DFT results

Calculations on Ag2CuO4 in P-1 with r2SCAN+U yield a magnetic moment per atom of 0.00 μB per atom.
Calculations on In2Al3Sb5 in Cmc21 with DD-r2SCANH with spin-orbit coupling yield an E_g^dir − E_g (DD-r2SCANH) of 0.00 eV.
Calculations on Pb3Sn2 in Cmcm with PBEsol yield an enthalpy of formation of 0.03 eV/atom.
Calculations on ScCu3Ga2 in P63/mmc with r2SCAN, for the best-conducting or the mean polarisation (remark: above a zero of ε1 at 2.85 eV that is too damped to count) yield a lowest plasmon energy (best-conducting or mean polarization) of 14.22 eV.
Calculations on SiBCP in P3m1 with HSE06 yield an enthalpy of formation of -0.25 eV/atom.
With derived from displacements and Berry phases for the dielectric response (r2SCAN), we obtain for YTiRuO6 in Pmn21 a frequency of the softest polar mode of 98 cm^-1.
Calculations on Lu2O2(SO4) in C2/c with r²SCAN yield a mean atomic volume of 11.2 Å³/atom.
With Meep, on r2SCAN with the gap of HSE06, we obtain for TmGeO in P-3m1 a wire grid polarizer contrast ratio at 365 nm of 36.9 dB and a transmittance of the wire-grid polariser at a wavelength of 365 nm of 59 %.
Calculations on Ba2NbO4 in I4/mmm with r²SCAN yield an enthalpy of formation of -3.03 eV/atom.
Calculations on LiVS2 in P63/mmc with r2SCAN+rVV10 yield a mean atomic volume of 14.7 Å³/atom. In experiments on LiVS2 (P-3m1), the volume is 15.19 Å³/atom (diffraction).
Calculations on Li2Be5P4 in P-42m with r2SCAN+rVV10 yield a magnetic moment per atom of 0.00 μB per atom.
Calculations on Al16SiSb15 in I-43m with r²SCAN yield a mean atomic volume of 29.0 Å³/atom.
Calculations on Sr4Au2BiAs in P4/mmm with r2SCAN+rVV10 yield a calculated band-gap energy of 0.39 eV.
With HSE06, we obtain for ScCuZnP2 in P3m1 (temperature: 300) a c-axis lattice thermal conductivity at room temperature from the Boltzmann transport equation with HSE06 of 3.06 W/(m K).
Calculations on BeGeN2 in Pna21 (temperature: 300) with r²SCAN yield a lattice thermal conductivity along the c axis at room temperature (BTE, r2SCAN) of 68.81 W/(m K).
With HSE06, we obtain for Ba4In6O13 in Iba2 a mean atomic volume of 15.7 Å³/atom. As measured, Ba4In6O13 (Iba2) has a volume of 15.51 Å³/atom (diffraction).
With r2SCAN+U, we obtain for BaCu14O8 in F222 (temperature: 300) a c-axis lattice thermal conductivity at room temperature from the Boltzmann transport equation with r2SCAN+U of 1.43 W/(m K).
With r²SCAN, we obtain for AlSi2C2N in R3m (temperature: 300) a lattice thermal conductivity along the c axis at room temperature (BTE, r2SCAN) of 213.10 W/(m K).
With r²SCAN, we obtain for Tl3InSb2Te2Se4 in P3m1 a compression modulus of 39 GPa.
Calculations on Tl2InGaTe4 in P4/nbm with r2SCAN's bands fitted to HSE06's (with spin-orbit coupling) yield an energy gap E_g of the band structure used, at the HSE06+SOC level of 0.80 eV.
With HSE06 with spin-orbit coupling where it matters, averaged at 300 K, we obtain for SrSnSe2 in R-3m an average effective mass of holes with the HSE06 hybrid functional of 0.37 m_e.
Calculations on Sn5P12S5 in P21 with r2SCAN+rVV10 yield a shear modulus G of 16 GPa and an elastic modulus of 41 GPa.
Calculations on Np2Cr2C3 in C2/m with r²SCAN yield a D_calc of 11.48 g cm⁻³, an energy above the convex hull of competing phases of -9 meV/atom, an E_coh per atom of 5.73 eV/atom and a DOS at the Fermi level of 0.23 per eV per atom.
Calculations on Mg3CdTe4 in P-43m with a thermal average over PBEsol's bands (fitted to HSE06's, with spin-orbit coupling) yield a hole conductivity effective mass (HSE06 bands) of 0.827 m_e.
With r²SCAN, we obtain for YRuBe2B2 in Pbam (remark: the magnetic order is undecided) a maximum local magnetic moment of 0.36 μB, a saturation magnetic polarisation J_s of 0.00 T, a magnitude of the spin polarisation P at the Fermi energy of 0.00 % and a ferromagnetic stabilization energy relative to the lowest competing magnetic order of -3 meV per magnetic atom.
Calculations on Sb2Te3 in R-3m (carriers: electrons, per-atom: 0.1) with r²SCAN (remark: the doped crystal may be unstable) yield a r2SCAN superconducting transition temperature at a doping of 0.1 electrons per atom of 11.3 K, a superconducting T_c from an anisotropic r2SCAN calculation with 0.1 extra electrons/atom of 11.7 K, an EPC constant λ at an n-type doping level of 0.1 electrons/atom (r2SCAN) of 1.80 and an α²F-weighted log-average phonon energy from r2SCAN with 0.1 excess electrons per atom of 4.4 meV. Experiment gives Sb2Te3 (monoclinic C2/m, metastable (quenched from high pressure)) a superconducting temperature of 1.75 K (polycrystal, fully superconducting below this, ambient pressure).
Calculations on Se2S in C2 with HSE06 yield a calculated direct band gap of 2.49 eV.
With r2SCAN+rVV10, we obtain for Ta2NbN4 in I4/mmm an intermediate-to-maximum principal plasma frequency ratio of 1, a total solar absorptance of a smooth, flat surface of 34 %, a light transmittance τ_v of a layer of thickness 10 nm under daylight illumination of 27 %, a −ε_1/ε_2 at 633 nm of 0.00, a reflectivity R(λ = 633 nm) of 68 % and a reflectivity difference ΔR between polarisations at λ = 633 nm of 3 points.
With r²SCAN, we obtain for Hf4Zr6Co9AuSn2Bi8 in P-4 a magnetic moment per atom of 0.00 μB per atom.
Calculations on Ag2CdGeTe2Se2 in C2 with HSE06 yield a HSE06 Fermi surface complexity factor for electrons of 0.9, an effective mass m* of electrons along the axis of smallest mass from the HSE06 hybrid functional of 0.10 m_e, a m_e* (HSE06, heaviest direction) of 0.12 m_e, a minimum same-k energy spacing from the lowest conduction band to the next near the conduction band minimum in HSE06 of 1.71 eV, an assured HSE06 conduction-band complexity factor of 0.9 and an assured electron DOS mass m_de calculated with the HSE06 hybrid functional of 0.10 m_e.
With r2SCAN+rVV10, we obtain for Mg2ScS3 in P63/mmc a compression modulus of 87 GPa.
Calculations on Ag2Mg5Cd3Br18 in P321 (temperature: 300) with PET-OMAD, anharmonic (SCPH), static frequency at 300 K, on a structure that the potential relaxed and DFT didn't yield a static SCPH frequency of the lowest zone-center optical mode at room temperature using an MLIP of 29 cm^-1.